First-principles data

Formula  Space group  Case  Theory  Remark  Result  experiment
rhombohedral magnesium vanadium nitride MgVN2  R-3m, #166  -  r2SCAN meta-GGA  -  density 4.712 g/cm³; mean distance to the nearest neighbour 2.063 Å; lattice constant a 2.904 Å; lattice constant c 14.95 Å; mean distance from the V site to its 6 nearest neighbours 2.035 Å  -
Na4PdPtH4  Cmmm  -  PET-MAD-S 1.6 (machine-learned potential)  -  formation energy -0.35 eV per atom  -
tetragonal titanium gallium carbide Ti6Ga2C  P4/mmm, #123  -2% axial strain in the [001] direction  HSE06 hybrid DFT  -  volume 14.9 Å³ per atom  -
Zr2V3Cr  R-3m  -  DFT (PBEsol)  without LO-TO splitting  highest zone-center phonon 284 cm⁻¹  -
ZrNi6Al  P4/mmm  at 4 GPa  r2SCAN meta-GGA  -  lowest optical phonon at the zone centre (negative if imaginary) 147.2 cm⁻¹  -
orthorhombic BaO2 (barium peroxide)  Immm, #71  -  r2SCAN meta-GGA  -  volume 18.3 Å³ per atom  BaO2 (I4/mmm): volume 16.33 Å³/atom (diffraction)
BaAg2Sn2  Fmmm  -  r2SCAN meta-GGA  -  volume 27.0 Å³ per atom  BaAg2Sn2 (I4/mmm): volume 26.26 Å³/atom (diffraction)
NbBrCl  P3m1  -  rVV10  doubtful: the cells may be in different spin or electronic states, so their differences needn't come from the stated change  volume 21.7 Å³ per atom  -
FeNi2MgN  P4/mmm  -  DFT (PBEsol)  -  density of states within about 0.4 eV of the Fermi level 0.772 states/eV per atom; spin polarisation near the Fermi level 0.14 %; highest zone-centre vibration of the computed cell 772.6 cm⁻¹; largest spin moment on one atom 1.099 μB  -
tetragonal scandium yttrium nitride Sc4YN5  I4/m, #87  -  GAM  doubtful: the gap is so narrow that the bands may be crossed or inverted  theoretical smallest direct gap 0.660 eV  -
monoclinic BiRb2SbO4  C2, #5  -  DFT (PBEsol)  -  hole mass (harmonic mean over directions) 2.077 m_e; shear modulus (Hill average) 13.69 GPa; Young's modulus (Hill average) 34.86 GPa; highest zone-centre vibration of the computed cell 585.0 cm⁻¹; energy of mixing from RbSbO2 and RbBiO2 in the C2/c structure 0.202 meV/atom; Poisson's ratio (Hill average) 0.274  -
hexagonal tantalum titanium germanide TaTiGe  P-62m, #189  -  DFT (PBEsol)  doubtful: the average over energy may be far from the value at the Fermi level itself, and can even change the other way  density of states within about 0.2 eV of the Fermi level 0.765 states/eV per atom  -
monoclinic lithium copper oxide Li5CuO4  C2/m, #12  biaxially strained by -1.5% in the (100) plane  PBEsol+U  -  theoretical band gap 0.89 eV  -
hexagonal Mg-Ir-Rh-Sn compound Mg4IrRhSn2  P-6m2, #187  -  PET-OMAD-S (machine-learned potential)  -  bulk modulus 93 GPa  -
cubic K-Na-Bi compound K2NaBi  F-43m, #216  -  HSEsol  -  theoretical smallest direct gap 0.480 eV  -
monoclinic Al3InN2As2  Cm, #8  at the lattice parameters of GaAl3N2As2  r2SCAN meta-GGA  doubtful: two programs disagree under PBEsol  mean distance from the In site to its first shell of neighbours 2.173 Å  -
monoclinic beryllium zinc cadmium sulfide BeZnCd4S6  Cm, #8  -  r2SCAN meta-GGA  -  mean electronic relative permittivity 5.388; long-wavelength refractive index (mean over directions) 2.321  -
Cd2Si2P3As  C2  -  vdW-DF3-opt2  -  theoretical band gap 1.27 eV  -
hexagonal InV4C2As  P-6m2, #187  -  DFT (PBEsol)  -  volume 12.2 Å³ per atom  -
cubic Hf-Sn compound Hf3Sn  Pm-3n, #223  -  DFT (PBEsol)  -  formation energy -0.27 eV per atom  -
tetragonal Sr-Zr-Au compound SrZrAu2  P4/mmm, #123  at the lattice parameters of SrZrPd2  HSE06 hybrid DFT  -  lowest optical phonon at the zone centre (negative if imaginary) 74.97 cm⁻¹  -
Pt  Fm-3m  +3% uniaxial strain along [111]  GFN1-xTB (tight binding)  -  energy relative to the unstrained cell -5.625 meV/atom; uniaxial stress, positive in tension -2.446 GPa  -
Ta3W5  I-4m2  -  r2SCAN+SOC  -  formation energy -0.09 eV per atom  -
orthorhombic GeCu2O4  Fddd, #70  -  DFT (PBEsol)  doubtful: it relaxed to a cell whose proportions differ from the given one's by over 8%  magnetic moment 0.00 μB per atom  -